compound & symmetry & system & theory & remark & result & experimental value \\
\hline
Cs$_2$Te$_3$ & Cmc2$_1$ & - & LDA & - & hole effective mass (harmonic mean over directions) 0.551 m_0 & - \\
Ba2AlTaO6 & Fm-3m & - & RPBE & - & min. optical phonon freq. at Γ (imag. as negative) 128.5 1/cm; mean high-frequency relative permittivity 4.609; long-wavelength refractive index n$_∞$ averaged over polarisation directions 2.147; birefringence (n$_e$ − n$_o$) 0.000 & - \\
BiCuF$_4$ & R$\bar{3}$m & P = 7.5 GPa & GGA-PBE & - & volume per atom 13.4 Å^3/atom & - \\
As$_4$CdMgSn$_2$ & I$\bar{4}$ & cell parameters taken from MgCdSn$_2$P$_4$ & GGA-PBEsol & - & calculated minimum direct band gap 0.540 eV & - \\
H4CoO2Cl2 & Immm & - & PBE+U & - & maximum site-projected spin moment 2.648 μB & H4CoO2Cl2 (C2/m): ordered moment = 3.3 μB (for Co, roughly, in a ferrimagnetic phase that a magnetic field induces, by neutron diffraction, on a single crystal) \\
Si$_2$TiZr & Pmn2$_1$ & ε$_{biax}$ = +0.5% in the (001) plane & LDA & - & calculated energy band gap 0.00 eV & - \\
Nb$_2$Ru$_2$TaW & P4mm & ε$_{biax}$ = +1.5% in the (110) plane, all other strains zero & GGA-PBEsol & - & DOS within ~0.2 eV of E$_F$ 0.860 states/eV per atom; strain energy 11.68 meV/atom; average in-plane stress (σ$_{xx}$ + σ$_{yy}$)/2 (tensile > 0) 8.061 GPa & - \\
Ca2MnVO6 & P4/mmm & - & GGA-PBEsol & - & K$_0$ 182 GPa & - \\
GaTe & - & two-dimensional crystal, in-plane ε$_{xx}$ = ε$_{yy}$ = -1% & HSE06@PBE & - & E$_{vac}$ − E$_{CBM}$ 3.48 eV & - \\
S$_8$Sn$_3$W & R$\bar{3}$m & - & PET-OMAD-S (machine-learned potential) & - & volume per atom 23.1 Å^3/atom & - \\
B3 AlP & - & +1.2% axial strain in the [110] direction & GW (G0W0 from PBE) & - & calculated minimum direct band gap 3.849 eV & unstrained AlP (F-43m): smallest direct gap = 3.6 eV (298 K) \\
CaTi2O5 & Cmcm & - & SevenNet-l3i5 (machine-learned potential) & - & formation energy from the elements -3.07 eV atom⁻¹ & - \\
ScBi2AlO6 & R3 & - & GGA-PBE & - & formation energy from the elements -2.22 eV atom⁻¹ & - \\
Cl$_3$Cr & - & two-dimensional crystal, cell parameters taken from CrBr$_3$ & SCAN & - & maximum site-projected spin moment 2.924 μB & - \\
BaOPbS & R3m & -1% axial strain in the [0001] direction & GGA-PBE & - & volume per atom 24.9 Å^3/atom & - \\
N$_2$O$_6$Zn & Pa$\bar{3}$ & +3% strain along [111], no Poisson relaxation & GGA-PBEsol & - & calculated energy band gap 3.36 eV & - \\
δ-AuSn & P6$_3$/mmc & - & revPBE & doubtful: it includes the strain energy of another functional's geometry & formation energy from the elements -0.14 eV atom⁻¹ & formation enthalpy = -30.5 kJ/mol, or -0.158 eV/atom (hexagonal, 298 K) \\
GaN$_3$Sc$_2$ & P$\bar{3}$m1 & -2.4% strain along [11$\bar{2}$0], no Poisson relaxation & GGA-PBEsol & - & average nearest-neighbour interatomic distance 2.157 Å; shortest center-to-vertex distance in the N coordination polyhedron 2.121 Å; maximum first-shell bond length around nitrogen 2.222 Å & - \\
HfO2 & P42/nmc & +3% biaxial strain in the (001) plane, other dimensions held & GGA-PBEsol & - & average nearest-neighbour interatomic distance 2.083 Å; shortest center-to-vertex distance in the O coordination polyhedron 2.083 Å; maximum first-shell bond length around oxygen 2.083 Å & - \\
Al$_4$InN$_5$ & R3m & - & GGA-PBEsol & - & volume per atom 11.4 Å^3/atom & - \\
Hf$_5$N$_8$Zr$_3$ & Cm & -3% axial strain in the [010] direction & AM05 & - & DOS within ~0.4 eV of E$_F$ 0.286 states/eV per atom & - \\
AlIn$_2$O$_6$Sc & R3 & - & LDA & - & formation energy from the elements -2.88 eV atom⁻¹ & - \\
In & Pm$\bar{3}$m & - & r²SCAN & - & calculated energy band gap 0.00 eV & In (I4/mmm): band gap = 0 eV (a metal, no gap) \\
Cl$_4$CoLi$_2$ & Cmmm & ε$_{biax}$ = -3% in the (001) plane & GGA-PBE & - & magnetization M 0.43 Bohr magnetons per atom & unstrained Cl4CoLi2 (Cmmm): saturation moment per atom = 0.34 μB (powder, in a saturating field, 2.5 K, SQUID magnetisation at 70 kOe) \\
β-Pb3P2O8 & R-3m & +1% biaxial strain in the (11-20) plane & rev-vdW-DF2 & - & lattice strain perpendicular to the (11$\bar{2}$0) planes -1.111 % & - \\
SnBiSbTe4 & - & sheet & LDA & - & calculated minimum direct band gap 0.780 eV & - \\
wurtzite AlAs & P63mc & - & GGA-PBE & - & min. optical phonon freq. at Γ (imag. as negative) 70.56 1/cm & - \\
AgBiK$_2$ & Cmcm & -0.75% axial strain in the [100] direction & GGA-PBE & - & volume per atom 36.8 Å^3/atom & unstrained AgBiK2 (C2221): volume = 35.01 Å³/atom (diffraction) \\
CdMg$_3$Te$_6$Zn$_2$ & P3m1 & - & GGA-PBEsol & - & volume per atom 31.7 Å^3/atom & - \\
Mo2Ni & P-3m1 & - & MACE-MPA-0 (machine-learned potential) & - & volume per atom 14.5 Å^3/atom & - \\
Hf$_2$KLaO$_6$ & Amm2 & - & MACE-MPA-0 (machine-learned potential) & - & min. optical phonon freq. at Γ (imag. as negative) -30.91 1/cm & - \\
Al5P3As2 & R3m & +4.5% biaxial strain in the (0001) plane & GGA-PBEsol & - & lattice strain perpendicular to the (0001) planes -2.282 % & - \\